DFT results

Fe₆SnGe₂Si₃ (space group P3m1) (+1.2% uniaxial strain parallel to [0001]) was studied in DFT-PBEsol, where its cell parameter a equals 4.971 angstrom, its c-axis length equals 7.647 angstrom, its ρ_calc equals 6.933 g/cm3, its avg. NN distance rNN equals 2.392 angstrom, its d_min(Fe–first shell) equals 2.360 angstrom and its first-shell Fe bond distance (max.) equals 2.503 angstrom.
In₂AlN₃ (space group Cmc2₁) was studied in DFT-PBE, where its cell parameter a equals 3.402 angstrom, its unit-cell parameter b equals 17.90 angstrom, its c-axis length equals 5.514 angstrom, its ρ_calc equals 5.907 g/cm3, its avg. NN distance rNN equals 2.038 angstrom and its d_min(In–first shell) equals 2.141 angstrom.
Within DFT-PBEsol, Ba₃ZrTi₂Se₉ (space group P4mm) is found to have a cell parameter a of 5.066 angstrom, a c-axis length of 15.22 angstrom, a ρ_calc of 5.565 g/cm3, an avg. NN distance rNN of 2.687 angstrom, a d_min(Zr–first shell) of 2.509 angstrom and a first-shell Zr bond distance (max.) of 2.771 angstrom.
MgCu2-type ZrZn₂ was studied in DFT-r2SCAN, where its cell parameter a equals 7.342 angstrom, its ρ_calc equals 7.451 g/cm3 and its avg. NN distance rNN equals 2.745 angstrom. In the lab, ZrZn2 (Fd-3m) shows a = 7.41 Å (cubic) and a density of 7.16 g/cm³ (cubic).
CoZnOTe (space group R3m) (+1% biaxial strain in the (0001) plane) was studied in DFT-PBE, where its cell parameter a equals 3.533 angstrom, its c-axis length equals 18.97 angstrom, its ρ_calc equals 6.511 g/cm3, its avg. NN distance rNN equals 2.096 angstrom, its d_min(O–first shell) equals 1.956 angstrom and its first-shell O bond distance (max.) equals 2.050 angstrom.
Within DFT-PBEsol, FePt4Co3 (space group P-4m2) is found to have a cell parameter a of 3.741 angstrom, a c-axis length of 7.444 angstrom, a ρ_calc of 16.15 g/cm3, an avg. NN distance rNN of 2.574 angstrom, a d_min(Co–first shell) of 2.542 angstrom and a first-shell Co bond distance (max.) of 2.713 angstrom.
Within DFT-PBE, GaSbTe₃ (space group Immm) (P = 4 GPa) is found to have a cell parameter a of 4.207 angstrom, a unit-cell parameter b of 6.020 angstrom, a c-axis length of 22.04 angstrom, a ρ_calc of 6.834 g/cm3, an avg. NN distance rNN of 2.956 angstrom and an avg. NN distance at the Ga site (6 neighbors) of 2.975 angstrom.
In₄Te₂SeS (space group P3m1) was studied in PBE+D3(BJ), where its cell parameter a equals 4.145 angstrom, its c-axis length equals 16.99 angstrom, its ρ_calc equals 5.423 g/cm3 and its avg. NN distance rNN equals 2.727 angstrom.
FeOCl (space group P2/c) (+0.5% uniaxial strain parallel to [100]) was studied in rev-vdW-DF2, where its cell parameter a equals 3.367 angstrom, its unit-cell parameter b equals 7.784 angstrom, its c-axis length equals 4.919 angstrom, its ρ_calc equals 3.724 g/cm3, its avg. NN distance rNN equals 2.053 angstrom and its d_min(Cl–first shell) equals 2.349 angstrom. As measured, unstrained FeOCl (Pmmn) has a density of 3.606 g/cm³ (single crystal, X-ray density).
Within DFT-PBE, HfZrGeSiO8 (space group I-4) (+1.6% biaxial strain in the (001) plane) is found to have a cell parameter a of 4.914 angstrom, a c-axis length of 10.48 angstrom, a ρ_calc of 6.538 g/cm3, an avg. NN distance rNN of 1.815 angstrom, a d_min(O–first shell) of 1.683 angstrom and a first-shell O bond distance (max.) of 1.799 angstrom.
Within DFT-PBE, Ti₅Nb₂N₇ (space group C2/m) ((010) plane strained biaxially by +0.75%) is found to have a cell parameter a of 10.18 angstrom, a unit-cell parameter b of 3.020 angstrom, a c-axis length of 9.192 angstrom, a ρ_calc of 6.180 g/cm3, an avg. NN distance rNN of 2.128 angstrom and a d_min(N–first shell) of 2.109 angstrom.
Within DFT-PBEsol, Mg₃BiPAs₂ (space group P6̄m2) (P = 0.5 GPa) is found to have a cell parameter a of 4.626 angstrom, a c-axis length of 10.88 angstrom, a ρ_calc of 3.811 g/cm3, an avg. NN distance rNN of 2.567 angstrom, a d_min(P–first shell) of 2.647 angstrom and a first-shell P bond distance (max.) of 2.671 angstrom.
KAuBrI (space group R3m) (P = 1.5 GPa) was studied in DFT-PBE, where its cell parameter a equals 4.742 angstrom, its ρ_calc equals 5.625 g/cm3, its avg. NN distance rNN equals 2.930 angstrom and its avg. NN distance at the Au site (6 neighbors) equals 3.195 angstrom.
Within DFT-PBEsol, Y₂InGaO₆ (space group R3) is found to have a cell parameter a of 5.494 angstrom, a c-axis length of 14.60 angstrom, a ρ_calc of 5.983 g/cm3, an avg. NN distance rNN of 2.077 angstrom, a d_min(Y–first shell) of 2.163 angstrom and a first-shell Y bond distance (max.) of 2.360 angstrom.
Ga₄TeSe₃ (space group P3m1) (+2.4% uniaxial strain parallel to [112̄0]) was studied in PBE+D3(BJ), where its cell parameter a equals 3.865 angstrom, its c-axis length equals 16.03 angstrom, its ρ_calc equals 5.081 g/cm3, its avg. NN distance rNN equals 2.492 angstrom, its d_min(Ga–first shell) equals 2.446 angstrom and its first-shell Ga bond distance (max.) equals 2.633 angstrom.
Sr3VSbBi2 (space group Cmce) was studied in DFT-PBE, where its cell parameter a equals 20.72 angstrom, its unit-cell parameter b equals 7.061 angstrom and its c-axis length equals 13.84 angstrom.
GaAl₃Sb₄ (space group P4̄m2) (P = 4 GPa) was studied in DFT (LDA), where its cell parameter a equals 4.240 angstrom, its c-axis length equals 11.95 angstrom, its ρ_calc equals 4.932 g/cm3, its avg. NN distance rNN equals 2.591 angstrom, its d_min(Sb–first shell) equals 2.580 angstrom and its first-shell Sb bond distance (max.) equals 2.598 angstrom.
In2GeSiO7 (space group Cm) (+1.5% biaxial strain in the (100) plane) was studied in DFT-PBE, where its cell parameter a equals 6.620 angstrom, its unit-cell parameter b equals 8.991 angstrom, its c-axis length equals 4.961 angstrom, its ρ_calc equals 5.103 g/cm3, its avg. NN distance rNN equals 1.781 angstrom and its d_min(In–first shell) equals 2.124 angstrom.
Within DFT-PBEsol, BaCrSb2 (space group I4/mmm) (-0.75% uniaxial strain along [001]) is found to have a cell parameter a of 4.319 angstrom, a c-axis length of 24.39 angstrom, a ρ_calc of 6.317 g/cm3, an avg. NN distance rNN of 2.979 angstrom, a d_min(Cr–first shell) of 2.693 angstrom and a first-shell Cr bond distance (max.) of 3.054 angstrom.
Within DFT-PBE, Ga2AlPAs2 (space group Imm2) (+1% biaxial strain in the (001) plane) is found to have a cell parameter a of 4.045 angstrom, a unit-cell parameter b of 12.13 angstrom, a c-axis length of 5.607 angstrom, a ρ_calc of 4.190 g/cm3, an avg. NN distance rNN of 2.432 angstrom and a d_min(P–first shell) of 2.403 angstrom.
VNbO4 (space group Cmmm) (+1% biaxial strain in the (100) plane) was studied in DFT-PBE, where its cell parameter a equals 6.601 angstrom, its unit-cell parameter b equals 6.798 angstrom, its c-axis length equals 3.032 angstrom, its ρ_calc equals 5.074 g/cm3, its avg. NN distance rNN equals 2.006 angstrom and its d_min(V–first shell) equals 1.995 angstrom.
YGaAlN3 (space group P21) (+2.4% uniaxial strain along [010]) was studied in DFT-PBE, where its cell parameter a equals 5.814 angstrom, its unit-cell parameter b equals 5.349 angstrom, its c-axis length equals 5.874 angstrom, its ρ_calc equals 4.765 g/cm3, its avg. NN distance rNN equals 1.976 angstrom and its d_min(N–first shell) equals 1.897 angstrom.
Within DFT-PBEsol, Ga₆N₅P (space group Cm) is found to have a cell parameter a of 12.19 angstrom, a unit-cell parameter b of 3.290 angstrom, a c-axis length of 7.844 angstrom, a ρ_calc of 5.697 g/cm3, an avg. NN distance rNN of 1.982 angstrom and a conventional unit cell angle β of 105.7 °.
RhNiAl₂ (space group P4/mmm) ((001) plane strained biaxially by -1.2%) was studied in DFT-PBEsol, where its cell parameter a equals 2.895 angstrom, its c-axis length equals 5.908 angstrom, its ρ_calc equals 7.227 g/cm3, its avg. NN distance rNN equals 2.507 angstrom, its d_min(Al–first shell) equals 2.488 angstrom and its first-shell Al bond distance (max.) equals 3.079 angstrom.
NaLiTaNbO₆ (space group R3) was studied in DFT-PBE, where its cell parameter a equals 5.389 angstrom, its c-axis length equals 13.94 angstrom, its ρ_calc equals 5.682 g/cm3, its avg. NN distance rNN equals 1.983 angstrom, its d_min(O–first shell) equals 1.902 angstrom and its first-shell O bond distance (max.) equals 2.324 angstrom.
LiNbSe₃ (space group R3̄c) was studied in DFT-r2SCAN, where its cell parameter a equals 6.768 angstrom, its c-axis length equals 17.09 angstrom, its ρ_calc equals 4.948 g/cm3 and its avg. NN distance rNN equals 2.533 angstrom.
BaTiO3 (space group Amm2) (+1% uniaxial strain along [010]) was studied in DFT-PBEsol, where its cell parameter a equals 3.946 angstrom, its unit-cell parameter b equals 5.741 angstrom, its c-axis length equals 5.715 angstrom, its ρ_calc equals 5.982 g/cm3, its avg. NN distance rNN equals 2.065 angstrom and its d_min(Ti–first shell) equals 1.862 angstrom. Measurements on BaTiO3 (Amm2) find a = 3.99, b = 5.669, c = 5.682 Å (diffraction, on the paper's own axes). Measurements on unstrained BaTiO3 (phase not stated) find a density of 5.9873 g/cm³ (powder, X-ray density, calcined at 900 C, X-ray diffraction).
Ta₂WMoS₈ (space group Cm) was studied in PBE+D3(BJ), where its cell parameter a equals 24.55 angstrom, its unit-cell parameter b equals 3.233 angstrom, its c-axis length equals 5.606 angstrom, its ρ_calc equals 6.882 g/cm3, its avg. NN distance rNN equals 2.421 angstrom and its conventional unit cell angle β equals 103.1 °.
defect chalcopyrite ZnIn₂Te₄ was studied in DFT-PBEsol, where its cell parameter a equals 6.102 angstrom, its c-axis length equals 12.31 angstrom, its ρ_calc equals 5.838 g/cm3, its avg. NN distance rNN equals 2.694 angstrom, its d_min(Zn–first shell) equals 2.648 angstrom and its first-shell Zn bond distance (max.) equals 2.648 angstrom. Measurements on it find a = 6.122, c = 12.24 Å (defect chalcopyrite, 298 K) and a density of 5.82 g/cm³ (direct experimental density, not x-ray).
Mg₆CdZnSe₈ (space group Cmmm) ((100) plane strained biaxially by +0.5%) was studied in DFT (LDA), where its cell parameter a equals 7.618 angstrom, its unit-cell parameter b equals 21.78 angstrom, its c-axis length equals 3.828 angstrom, its ρ_calc equals 4.996 g/cm3, its avg. NN distance rNN equals 2.684 angstrom and its d_min(Zn–first shell) equals 2.612 angstrom.
Within DFT-PBEsol, Ruddlesden–Popper Sr₃Co₂O₅Cl₂ is found to have a cell parameter a of 3.801 angstrom, a c-axis length of 24.14 angstrom, a ρ_calc of 5.063 g/cm3, an avg. NN distance rNN of 2.228 angstrom, a d_min(Co–first shell) of 1.825 angstrom and a first-shell Co bond distance (max.) of 1.917 angstrom. When it is measured, a = 3.914, c = 24.01 Å (diffraction).
CoNi₂Cu (space group C2/m) was studied in DFT-PBEsol, where its cell parameter a equals 8.153 angstrom, its unit-cell parameter b equals 2.451 angstrom, its c-axis length equals 4.303 angstrom, its ρ_calc equals 9.395 g/cm3, its avg. NN distance rNN equals 2.448 angstrom and its conventional unit cell angle β equals 99.55 °.